First-principles data

Within PBEsol, Pb3Sn3S5Se (Cm) (-3% biaxial strain in the (001) plane) is found to have an atomic volume of 25 Å^3/atom. Within PBEsol, MgZnSiO4 (Imma, orthorhombic) (+2.4% strain applied along the [010] axis) is found to have an atomic volume of 10 Å^3/atom. Within PBE, Pb4SnS4Se (R3m, rhombohedral) ((11-20) plane strained biaxially by -0.8%) is found to have an atomic volume of 27 Å^3/atom. Within PBEsol, IrCo3GeSi3 (R3) (at 4.5 GPa) is found to have an atomic volume of 11 Å^3/atom. Th2Pd (I4/mcm, tetragonal) was studied in PET-OMat-S (machine-learned potential), where its atomic volume equals 27 Å^3/atom. Experiment gives it a volume of 26.55 Å³/atom (diffraction). Within PET-OMAD-S (machine-learned potential), YIn3 (Pm-3m, cubic) (at p = 10 GPa) is found to have an atomic volume of 21 Å^3/atom. Experiment gives YIn3 (Pm-3m) at ambient pressure a volume of 24.33 Å³/atom (diffraction). Within PBEsol, Au3CuSn4 (P2/m, monoclinic) (-2% strain applied along the [001] axis) is found to have an atomic volume of 21 Å^3/atom. Within PBE+U, RbCrMo2O8 (P-3, trigonal) is found to have an atomic volume of 18 Å^3/atom. Within PBE+D3(BJ), Ta2HfMoSe8 (P3m1, trigonal) is found to have an atomic volume of 22 Å^3/atom. Ta3NiC4 (Immm) was studied in PBEsol, where its atomic volume equals 10 Å^3/atom. Y2FeGe4O12 (P-1, triclinic) was studied in PBE+U, where its atomic volume equals 14 Å^3/atom. Within BLYP, Ga2Al3As5 (R3m, rhombohedral) is found to have an atomic volume of 25 Å^3/atom. Within PBE, MnCoPd3Ni3 (Pmm2, orthorhombic) is found to have an atomic volume of 13 Å^3/atom. Ti4Si3Ge (P2/m, monoclinic) (-1.5% strain applied along the [100] axis) was studied in PET-MAD-S 1.6 (machine-learned potential), where its atomic volume equals 15 Å^3/atom. Within PET-OMAD-S (machine-learned potential), Na3OCl (Pm-3m) is found to have an atomic volume of 18 Å^3/atom. In experiments on it, the volume is 18.18 Å³/atom (diffraction). Within MEAM (force field), alpha-Ti ((0001) plane strained biaxially by +1.5%) is found to have an atomic volume of 18 Å^3/atom. Experimentally, unstrained Ti (P63/mmc) has a volume of 17.66 Å³/atom (diffraction). Within PBE, Mn2FeNi (P2/m, monoclinic) ((001) plane strained biaxially by +0.8%) (remark: doubtful) is found to have an atomic volume of 11 Å^3/atom. Au2ClBr (I41md) (-2.4% biaxial strain in the (001) plane) was studied in PBE, where its atomic volume equals 29 Å^3/atom. L12 Pt3In was studied in revPBE, where its atomic volume equals 17 Å^3/atom. In experiments on it, the volume is 15.86 Å³/atom (diffraction). W2GeSi3 (Amm2, orthorhombic) ((100) plane strained biaxially by +1.5%) was studied in PET-OMAD-S (machine-learned potential), where its atomic volume equals 14 Å^3/atom. Fe3Co2Pd5 (C2/m) (-0.8% biaxial strain in the (100) plane) was studied in EAM (force field), where its atomic volume equals 13 Å^3/atom. Within MACE-MPA-0 (machine-learned potential), Ta2O4Te (C2/m, monoclinic) (at p = 6 GPa) is found to have an atomic volume of 17 Å^3/atom. TiMoS4 (Cm, monoclinic) was studied in r²SCAN+D3(BJ), where its atomic volume equals 18 Å^3/atom. NbOsO4 (Cmmm) (+2% uniaxial strain along [100]) was studied in PBE, where its atomic volume equals 12 Å^3/atom.